Compound; Symmetry; Case; Method; Remark; Result; measured
AgPt2Mg6; P-3m1; (10-10) surface plane, slab thickness = 4.0 Å; HSE12; doubtful: it includes the strain energy of another functional's geometry; E_surf 0.9 J/m2; -
Pd4ZrCa3; P4/mmm; -; MACE-MPA-0 (machine-learned potential); -; volume per atom 21 Å3/atom; -
IrMo; -; (110)-oriented slab, ~10 Å slab cut parallel to {100} of the cubic parent structure, with Co occupying the outermost Ir sites; PBEsol+SOC; -; "mean density of states in a window of roughly ±0.2 eV centred on E_F 1.081 states/eV per atom; maximum absolute local orbital moment 0.063 μB"; -
IrHf2Si2; -; (100)-oriented slab, thickness: approx. 8 Å, indexing: ordered cell, substitution: Ni for outermost Ir; HSE06; -; calculated band-gap energy 0.0 eV; -
Co2RhHf3; Cmmm; -; r2SCAN; -; volume per atom 16 Å3/atom; -
Ti4SbN2S; P-6m2; (11-20) surface plane, slab thickness = 6.4 Å; r2SCAN; -; E_surf 1.6 J/m2; -
2H-niobium disulphide; -; -; GFN1-xTB (tight binding); doubtful: it relaxed to a cell whose proportions differ from the given one's by over 8%; mean density of states in a window of roughly ±0.4 eV centred on E_F 1.019 states/eV per atom; -
Ti2HfN2; Immm; (010) surface plane, slab thickness = 6.1 Å; r2SCAN+SOC; -; mean density of states in a window of roughly ±0.2 eV centred on E_F 0.461 states/eV per atom; -
InPdPtLa; -; (10-10)-oriented slab, ~8 Å thick; rMS-RPBEl; -; mean density of states in a window of roughly ±0.2 eV centred on E_F 0.577 states/eV per atom; -
InSbSe3; -; neutral vacancy on the Sb sublattice (V_Sb) in a sheet, calculated in a cell of 35 atoms; HSE06; -; "calculated largest E_g near the Fermi energy 1.384 eV; calculated HOMO-LUMO energy gap ΔE_HL 0.000 eV"; -
AcCsTe2; R-3m; (11-20) surface plane, slab thickness = 4.8 Å; PBEsol; -; ionisation energy 4.7 eV; -
Ta3B2; P4/mbm; Zn-on-Ta substitution (Zn_Ta) (6-fold site), sublattice concentration 1/18; SevenNet-l3i5 (machine-learned potential); -; energy of substitution 2.6 eV; -
Rb4SSe; R-3m; -; TASK; doubtful; hole effective mass (harmonic mean over directions) 3.777 m_e; -
Ga2CdGeN4; I-42m; -; PBEsol; doubtful; "direction-averaged optical dielectric constant 6.610; zero-frequency electronic refractive index (directional average) 2.571"; -
molybdenum monoboride; P2_1/m; -; r2SCAN; -; volume per atom 10 Å3/atom; MoB (I41/amd): volume 10.23 Å³/atom (diffraction)
VCoO4; C2/m; (100) surface plane, slab thickness = 5.5 Å; BEEF-vdW; -; electron affinity χ 7.2 eV; -
InAl7B2N4As6; Pm; -; PBEsol; -; "average distance between each In atom and its closest neighbour 2.559 Å; average distance between each Al atom and its closest neighbour 2.073 Å"; -
brownmillerite-type dicalcium aluminate; -; Ti-on-Al substitution (Ti_Al) (4-fold site), sublattice concentration 1/8; HSEsol; -; "calculated largest E_g near the Fermi energy 2.560 eV; calculated HOMO-LUMO energy gap ΔE_HL 2.465 eV; net spin magnetic moment per cell 1 μB; largest on-site spin moment 0.657 μB"; -
WTi2B2; P4/mbm; -; PET-OMat-S (machine-learned potential); -; bulk elastic modulus 231 GPa; -
H-phase AlTi2C; -; Sc-on-Ti substitution (Sc_Ti), dopant: Sc, 6.25%; HSE06; -; mean density of states in a window of roughly ±0.4 eV centred on E_F 0.280 states/eV per atom; -
lanthanum diselenide; P2_1/c; -; r2SCAN+rVV10+SOC; doubtful: it includes the strain energy of another functional's geometry; E_f -2.0 eV per atom; -
Cu2AgCo2; R3m; Ni-on-Cu substitution (Ni_Cu) (next to 6 Co and 6 Cu), sublattice concentration 1/14; PBEsol; -; "mean density of states in a window of roughly ±0.4 eV centred on E_F 0.937 states/eV per atom; spin polarisation of the electronic states near the Fermi level -66.29 %; net spin magnetic moment per cell 23.19 μB; largest on-site spin moment 1.697 μB"; -
TaW3SSe7; Cm; -; r2SCAN+rVV10; -; "cell length a 26.55 Å; unit-cell edge length b 3.319 Å; lattice constant c 5.760 Å"; -
Sr4Ni8GaSiGe2; Pm; -; r2SCAN; -; E_f -0.4 eV per atom; -
Cd2RbCsP2; P-3m1; (11-20) surface plane, slab thickness = 4.4 Å; HISS; -; calculated band-gap energy 1.7 eV; -
galena (lead(II) sulfide); -; Au-on-Pb substitution (Au_Pb), sublattice concentration 1/16; rMS-RPBEl; doubtful: it includes the strain energy of another functional's geometry; energy of substitution 1.7 eV; -
AuNb; P4/mmm; -; rev-vdW-DF2; -; calculated band-gap energy 0.0 eV; -
ZnRu5NiHf; Amm2; -; MACE-MPA-0 (machine-learned potential); -; "G_VRH 56.64 GPa; Young's modulus E in the Hill approximation 154.7 GPa; highest zone-center phonon frequency of the computed cell 207.1 cm-1; mixing enthalpy with respect to P-6m2 HfNi6Zn and P-6m2 HfRu6Zn 13.40 meV atom⁻¹; Poisson's ratio (Hill) 0.365; longitudinal wave velocity of the polycrystalline aggregate 4.803 km/s"; -
IrLaSb; P-62m; (10-10) surface plane, slab thickness = 6.5 Å; PBEsol; -; work function Φ 2.6 eV; -
γ-titanium aluminide; -; Hg-on-Al substitution (Hg_Al), sublattice concentration 1/16; LDA; -; mean density of states in a window of roughly ±0.4 eV centred on E_F 0.917 states/eV per atom; -
SnZnCu2O4; Pmm2; Al-on-Zn substitution (Al_Zn), sublattice concentration 1/4; rVV10; doubtful: the cells may be in different spin or electronic states, so their differences needn't come from the stated change; "mean density of states in a window of roughly ±0.4 eV centred on E_F 0.274 states/eV per atom; spin polarisation of the electronic states near the Fermi level -10.56 %; net spin magnetic moment per cell 2.251 μB"; -
TaMoRuCo5; Amm2; -; SOGGA; -; E_f -0.2 eV per atom; -